Computed values

In experiments on Cs3Sb2Cl9 (P321), the volume is 33.68 Å³/atom (diffraction). At the DFT (PBEsol) level, alpha-Cs3Sb2Cl9 (space group P321) shows an atomic volume of 32.5 Å^3/atom. At the DFT (PBEsol) level, PtAl2 (space group Fm-3m) (on the lattice of PtIn2) shows an elastic stiffness c44 of 34.84 GPa. According to PET-OMat-S (machine-learned potential), Cu2Al3 (space group P-3m1) (-1.6% biaxial strain in the (0001) plane) (remark: without LO-TO splitting) has a maximum zone-center phonon frequency (no LO-TO splitting) of 344 cm⁻¹. According to DFT (PBEsol), ordered Ga0.75Al0.25P (space group Cm) (-2% biaxial strain in the (010) plane) has a harmonic average of the effective mass of holes over crystal directions of 0.267 mₑ, a strain energy per atom of 9.646 meV per atom and a half-trace of the in-plane stress tensor (compression negative) of -3.776 GPa.